At the HSE06 level, α-PbO (P4/nmm) (+3% [001] uniaxial strain, lateral dimensions fixed) shows a theoretical minimum direct band gap of 3.136 eV. Experiment gives unstrained PbO (P4/nmm) a smallest direct gap of 2.84 eV (300 K, optical absorption).
According to TPSSh, FeSi-type RuSi (ε_[110] = -1%, uniaxial) has a theoretical minimum direct band gap of 0.776 eV. Experimentally, unstrained RuSi (P213) has a band gap of 0.31 eV (activated resistivity).
At the GW (G0W0 from r²SCAN) level, tetragonal KLiCdSe2 (I-4m2) (constrained to the KLiMgSe2 lattice) shows a theoretical minimum direct band gap of 2.793 eV.
According to PBEsol+D3(BJ), trigonal InAlPAs (P3m1) (+1.5% [1-100]/[0001] shear strain) has a theoretical minimum direct band gap of 0.813 eV.
At the B3LYP level, tetragonal BaCu2O2 (I4_1/amd) (at 3 GPa) shows a theoretical minimum direct band gap of 3.213 eV.
At the HSE06+D3(BJ) level, orthorhombic Sc4Se3SCl4 (Fmm2) (+2% (001) biaxial strain, out-of-plane dimension fixed) shows a theoretical minimum direct band gap of 2.659 eV, an energy relative to the unstrained structure of 8.222 meV atom⁻¹ and a ⟨σ∥⟩ (tension positive) of 2.702 GPa.
At the AM05 level, monoclinic HfO2 (C2/m) shows a theoretical minimum direct band gap of 5.098 eV. When HfO2 (monoclinic, P21/c) is measured, the smallest direct gap is 5.61 eV (powder, 300 K, diffuse reflectance).
At the mBEEF level, monoclinic KLaTi2O6 (C2/m) (ε_[010] = +2%, uniaxial) shows a theoretical minimum direct band gap of 4.012 eV.
According to DSH, monoclinic RbC2N2Br (C2/m) ((001) biaxial strain, ε = -1.5%) has a theoretical minimum direct band gap of 9.453 eV.
At the PBEsol level, monoclinic SrO2 (C2/c) ((001) biaxial strain, ε = -2.25%) shows a theoretical minimum direct band gap of 3.246 eV.
At the r2SCAN level, orthorhombic BaSrCdAs2 (Cmc2_1) ((001) biaxial strain, ε = -2%) shows a theoretical minimum direct band gap of 0.941 eV.
At the DD-r²SCANH level, HfSi2GeO8 (Cmm2) (at 3 GPa) shows a theoretical minimum direct band gap of 6.020 eV.